Calculated properties

Formula  Symmetry  System  Theory  Remark  Result  observed
wurtzite HgSe  P63mc  -  MACE-MPA-0+D3(BJ) (machine-learned potential)  -  K0 44 GPa  HgSe (zincblende, F-43m): bulk modulus 51.7 GPa
Ir2Ni6GeSi7  Pm  (001) biaxial strain, ε∥ = +1%, ε⊥ = 0  SevenNet-l3i5 (machine-learned potential)  -  total energy per atom referenced to zero strain 3.219 meV atom⁻¹; average in-plane stress (tensile positive) 3.860 GPa  -
LaBi2TiO6  P3m1  -  MACE-MPA-0 (machine-learned potential)  -  average volume per atom 14.8 A^3/atom  -
Cr2AlNbSe6  R3  -  LDA  -  average DOS within approximately ±0.2 eV of the Fermi level 0.370 states/eV per atom; spin polarization near EF -23.69 %; maximum local spin moment 2.492 μ_B  -
FeCoB  Pbcm  +0.75% uniaxial strain parallel to [001]  PBE  -  average volume per atom 8.9 A^3/atom  -
cubic KTaO3  -  biaxially strained by +0.8% in the (111) plane  PBEsol  doubtful; without LO-TO splitting  highest Γ-point phonon frequency 524 1/cm  unstrained KTaO3 (cubic perovskite, Pm-3m): highest zone-centre phonon 838 cm⁻¹ (232 K, infrared reflectance)
tetragonal CsO2  -  biaxially strained by +1% in the (001) plane  r2SCAN  without LO-TO splitting  highest Γ-point phonon frequency 1208 1/cm  unstrained CsO2 (I4/mmm): highest zone-centre phonon 1134 cm⁻¹ (powder, 295 K, Raman)
CoPd  P-6m2  -  r2SCAN+rVV10  -  average volume per atom 13.0 A^3/atom  -
WMoN2  Imm2  -  PBE  -  average DOS within approximately ±0.4 eV of the Fermi level 0.552 states/eV per atom; energy per atom referenced to the P-6m2-ordered phase with 25% unlike pairs 4.491 meV atom⁻¹  -
GeSi3  Pmc21  +2.25% shear strain between [001] and [100]  Tersoff (force field)  -  total energy per atom referenced to zero strain 1.578 meV atom⁻¹; τ_shear 1.084 GPa  -
Mg2SeTe  R3m  -  rev-vdW-DF2  -  average volume per atom 30.0 A^3/atom  -
NbMo  Cmmm  -  MACE-MPA-0 (machine-learned potential)  -  average volume per atom 16.8 A^3/atom  -